DFT results

rhombohedral Bi2MgSnO6 (R3, #146) by DFT (r2SCAN) -> vibrational free energy at 50 K 57 meV/atom, vibrational free energy at 100 K 55 meV/atom, vibrational free energy at 200 K 43 meV/atom, vibrational free energy at 298 K 23 meV/atom, vibrational free energy at 600 K -75 meV/atom, vibrational free energy at 1000 K -263 meV/atom
tetragonal MgCd4Se5 (I-4, #82), p-type carriers by r2SCAN+SOC -> absolute Seebeck coefficient S(T = 300 K) at doping level N = 1e+18 cm⁻³ 530 μV/K, absolute Seebeck coefficient S(T = 300 K) at doping level N = 1e+19 cm⁻³ 334 μV/K, absolute Seebeck coefficient S(T = 300 K) at doping level N = 1e+20 cm⁻³ 155 μV/K, absolute Seebeck coefficient S(T = 300 K) at doping level N = 1e+21 cm⁻³ 53 μV/K
monoclinic Ag2GeF8 (C2/m, #12) by hybrid DFT (HSE06) -> high-frequency relative permittivity 2.80, optical index n 1.67, birefringence 0.240, electronic zero-frequency reflectivity R(0) 0.063, electronic polarisability 12.6 Å³ per formula unit
orthorhombic KNa2AuO2 (Pnnm, #58) by DFT (r2SCAN) -> εs 8.7
chalcopyrite beryllium silicon nitride (I-42d, #122), temp. 300 K by DFT (r2SCAN) -> median mean free path (MFP) of heat-conducting phonons 180 nm, median heat-carrier speed 6.5 km s⁻¹, median relaxation time of heat-carrying phonons 24 ps
trigonal Cs2SnAs2O6 (P-3m1, #164) by DFT (r2SCAN) -> average phonon frequency of the Cs atoms 70 1/cm, average phonon frequency of the Sn atoms 192 1/cm, average phonon frequency of the As atoms 247 1/cm, average phonon frequency of the O atoms 417 1/cm
CaZnSbF (P4/nmm) by r2SCAN+SOC (remark: The undoped crystal's own electrons and holes change the coefficient by 10 μV/K or more up to 10¹⁹ per cm³ at 600 K and up to 10¹⁹ at 900 K, and the second set's often at heavier doping and lower temperature too. Those values, of which some even have their sign reversed, hang on the gap, and on giving electrons and holes the same relaxation time. r2SCAN usually makes a gap too narrow. HSE06 gives these bands a gap of 0.76 eV) -> a-axis electrical conductivity per relaxation time σ/τ of the undoped material at 300 K 0.0029 ×10¹⁸ per Ω m s, a-axis electrical conductivity per relaxation time σ/τ of the undoped material at 600 K 0.31 ×10¹⁸ per Ω m s, a-axis electrical conductivity per relaxation time σ/τ of the undoped material at 900 K 1.9 ×10¹⁸ per Ω m s, intrinsic electrical conductivity in the c direction divided by the relaxation time at 300 K 5.8e-05 ×10¹⁸ per Ω m s, intrinsic electrical conductivity in the c direction divided by the relaxation time at 600 K 0.0038 ×10¹⁸ per Ω m s, intrinsic electrical conductivity in the c direction divided by the relaxation time at 900 K 0.016 ×10¹⁸ per Ω m s
Sr2CuO2Cl (R-3m) by DFT (r2SCAN) -> cell volume per atom 21.3 Å³/atom; vs experimental value: Sr2CuO2Cl (P3121): volume 21.34 Å³/atom (diffraction)